Crystal, Space group, System, Method, Volume [Å³ per atom], experimental value
Ba2TiSnO6, P4/mmm, +2.4% biaxial strain parallel to (001), optB88-vdW, 14.1, -
TaNbP2, Imm2, -, r²SCAN, 15.9, -
delta2-molybdenum mononitride, -, -, rev-vdW-DF2, 10.0, MoN (P63mc): volume = 10.01 Å³/atom (diffraction)
LiPd2FeO4, C2/m, +1% biaxial strain parallel to (010), PBE, 10.8, -
bcc tantalum metal, -, -, vdW-DF-cx, 17.7, volume = 18.01 Å³/atom (diffraction)
TiMo3Co8, P-4m2, -, MACE-MPA-0 (machine-learned potential), 12.2, -
PbZnTe2, R3m, -, AM05, 36.9, -
ZrMoN2, C2/m, -0.8% biaxial strain parallel to (001), PBEsol, 10.9, -